DFT results

crystal	symmetry	system	method	remark	result	observed
MnCo	Pm3̄m, #221	(111) biaxial strain, ε∥ = +3%, ε⊥ = 0	DFT-PBEsol	-	magnetization M 2.02 Bohr magnetons per atom	-
WMoN₃F₃	Cm, #8	(100) biaxial strain, ε = +2.4%	DFT-PBEsol	-	cell volume per atom 16.0 Å3/atom	-
Li₂CdSnGa₂	R3m, #160	-	DFT-r2SCAN	-	density of electronic states g(E) within roughly 0.2 eV on either side of the Fermi level 0.345 states/eV per atom	-
ordered Ge₀.₂₅Si₀.₇₅O₂	C2/m, #12	(100) biaxial strain, ε = +1.5%	rigid-ion Morse (force field)	-	cell volume per atom 8.8 Å3/atom	-
Mg₂SnGeO₆	R3, #146	-	DFT-PBEsol	doubtful: it includes the strain energy of another functional's geometry	ΔEf -2.22 eV/atom	-
SrSnHfZrO6	R3m	-1.5% biaxial strain in the (0001) plane	DFT-PBE	-	cell volume per atom 14.4 Å3/atom	-
In₂Hf₂O₇	Fd3̄m, #227	external pressure of 6 GPa	DFT-PBEsol	-	theoretical lowest direct bandgap 0.328 eV	-
ScMnNi₄In₂	R3̄m, #166	-	MACE-MPA-0 (machine-learned potential)	-	ΔEf -0.26 eV/atom	-
KLaRu₂O₆	I4̄2m, #121	(001) biaxial strain, ε = -0.75%	LAK	-	magnetization M 0.40 Bohr magnetons per atom	-
cubic K₂LiFeF₆	-	-	PBE+U	-	maximum spin magnetic moment on a single atom 4.410 μ_B	-
ZrTi2N3	P-3m1	-1.5% uniaxial strain along [0001]	rev-vdW-DF2	-	density of electronic states g(E) within roughly 0.2 eV on either side of the Fermi level 0.362 states/eV per atom; energy relative to the unstrained structure 2.490 meV per atom; applied uniaxial stress (σ > 0 for tension) -5.226 GPa	-
HfPt₂S₆	C2/m, #12	-	PBE+D3(BJ)	-	ρ 7.263 g/cc; mean nearest-neighbor separation 2.417 Å; cell parameter a 17.83 Å; length of lattice vector b 3.577 Å; c lattice constant 5.459 Å; interaxial angle β in the conventional cell 91.58 deg	-
ordered Cd₀.₂₅Zn₀.₇₅Se	P3m1, #156	-	PBE+D3	-	bulk modulus B 63 GPa	-
Zr3Si3N8	R3	-2.4% biaxial strain in the (0001) plane	PET-OMAD-S (machine-learned potential)	-	energy relative to the unstrained structure 12.14 meV per atom; mean biaxial stress (tension positive) -8.038 GPa	-
ordered Mg₀.₅Zn₀.₅O	Pmmn, #59	ε_[001] = +2.4%, uniaxial	DFT-PBE	-	theoretical lowest direct bandgap 1.944 eV	Mg0.5Zn0.5O (alloy, P63mc): band gap 4.5 eV (film)
BaAlBO₃F₂	P6̄2c, #190	ε_[0001] = +0.75%, uniaxial	HSE06@PBE	-	theoretical lowest direct bandgap 8.347 eV	unstrained BaAlBO3F2 (P-62c): optical gap 7.52 eV (UV absorption edge)
CsAu	Pm3̄m, #221	uniaxial [111] strain of -2.25%, laterally clamped	DFT-PBE	-	electron band mass 0.26 m0	-
Al₂TaNbO₈	C2, #5	-	MACE-MPA-0 (machine-learned potential)	doubtful	G_VRH 55.86 GPa; VRH Young's modulus 153.0 GPa; Voigt-Reuss-Hill Poisson ratio ν_VRH 0.370; longitudinal wave velocity of the polycrystalline aggregate 6.556 km/s; isotropic aggregate VS 2.980 km/s; Debye temperature ΘD from the average sound velocity 463.8 K	-
GeCr2O4	Fd-3m	-	SevenNet-l3i5 (machine-learned potential)	not the ground state	cell volume per atom 12.1 Å3/atom	-
ordered Sn₀.₅Ge₀.₅S	-	two-dimensional (2D) nanosheet, uniaxial ΔL/L0 = +0.75% along the in-plane direction orthogonal to a shortest lattice vector	HSE06@PBE	-	EA 3.64 eV	-
WTiCN	P3̄m1, #164	(0001) biaxial strain, ε = +1.5%	DFT-r2SCAN	-	N(EF) 0.634 states/eV per atom	-
Na₁₄MnFeO₉	P3, #143	-	DFT-r2SCAN	-	maximum spin magnetic moment on a single atom 4.390 μ_B	-
LiInIr₄O₈	F4̄3m, #216	(001) biaxial strain, ε = +1%	DFT-PBE	-	density of electronic states g(E) within roughly 0.4 eV on either side of the Fermi level 0.332 states/eV per atom; energy relative to the unstrained structure 1.087 meV per atom; mean biaxial stress (tension positive) 1.436 GPa	-
GeSi₂	P3̄m1, #164	ε_[11̄00] = -1.2%, uniaxial	DFT-PBEsol	-	average transverse strain 0.258 %	-
ZnScAlO₄	Imma, #74	-	DFT-r2SCAN	-	theoretical VBM–CBM gap 4.04 eV	-
galena (PbS)	-	-	GW (G₀W₀@PBE)	-	theoretical VBM–CBM gap 0.82 eV	band gap 0.42 eV (NaCl type, 300 K, direct)
Cu	-	-	DFT-PBE	-	cell parameter a 3.632 Å; ρ 8.810 g/cc; mean nearest-neighbor separation 2.568 Å; shortest Cu–X distance (X in the first shell) 2.568 Å; distance from copper to the furthest atom in its first coordination sphere 2.568 Å	a = 3.615 Å (ccp), density 8.94 g/cm³ (ccp, 293 K)
PbO	-	two-dimensional (2D) nanosheet	DFT-HSE06	-	theoretical lowest direct bandgap 3.398 eV	-
Mo4SSe7	Cm	-1.6% uniaxial strain along [010]	PET-OMat-S+D3(BJ) (machine-learned potential)	-	cell volume per atom 19.3 Å3/atom	-
BaB₆	Pm3̄m, #221	-	PBE+D3(BJ)	without LO-TO splitting	highest-frequency Γ mode without LO–TO splitting 1142 cm^-1	-
Si₂CGe	R3m, #160	(0001) biaxial strain, ε = +0.8%	DFT-PBE	-	cell volume per atom 15.5 Å3/atom	-
MgCdZn₂S₄	P3m1, #156	(0001) biaxial strain, ε = +2%	SevenNet-0 (machine-learned potential)	-	cell volume per atom 22.9 Å3/atom	-